Simulation summary

Task: estimate the DFT (r2SCAN) result for Cu4Be10AuGa5S20 in I-4.
Answer: average volume per atom 16.6 Å3/atom

Q: What does DFT (r2SCAN) give for VFeNi2B3 in Pnma?
A: The average volume per atom is 8.7 Å3/atom.

Q: What does hybrid DFT (HSE06) give for rhombohedral MgSnB2O6 in R-3, No. 148?
A: The average volume per atom is 9.6 Å3/atom.
Measurements on it find a volume of 9.55 Å³/atom (diffraction).

Q: What does DFT (r2SCAN) give for rhombohedral Sr4Hf3SiB8O24 in R-3, No. 148?
A: The average volume per atom is 11.6 Å3/atom.

Task: estimate the DFT (r2SCAN) result for Laves phase Ir3Mg2Si.
Answer: average volume per atom 15.3 Å3/atom

Q: What does DFT (r2SCAN) give for tetragonal Be8Ni4Si in I4/m, No. 87?
A: The average volume per atom is 8.7 Å3/atom.

Task: estimate the DFT (r2SCAN) result for Si3P4 in C2/m.
Answer: average volume per atom 23.4 Å3/atom

Q: What does hybrid DFT (HSE06) give for cubic Bi2Au3La3Sb2 in I2_13, No. 199?
A: The average volume per atom is 27.0 Å3/atom.

Task: estimate the r2SCAN+rVV10 result for tetragonal Sc5As4Se in I4/m, No. 87.
Answer: average volume per atom 20.3 Å3/atom

Q: What does DFT (r2SCAN) give for Na3Au2 in P42/mnm?
A: The average volume per atom is 23.2 Å3/atom.

Q: What does DFT (r2SCAN) give for β1-divanadium hydride?
A: The average volume per atom is 9.6 Å3/atom.

Task: estimate the r2SCAN+rVV10 result for hexagonal InSiPS in P6_3mc, No. 186.
Answer: average volume per atom 23.3 Å3/atom

Q: What does r2SCAN+rVV10 give for BiTe2 in C2/m?
A: The average volume per atom is 35.1 Å3/atom.

Q: What does r2SCAN+rVV10 give for triclinic La4As2O4S5 in P1, No. 1?
A: The average volume per atom is 20.2 Å3/atom.

Task: estimate the DFT (r2SCAN) result for orthorhombic AlCdAgTe3 in C222_1, No. 20.
Answer: average volume per atom 32.2 Å3/atom

Q: What does HSEsol give for orthorhombic CaKBrCl4 in Pnma, No. 62?
A: The average volume per atom is 32.9 Å3/atom.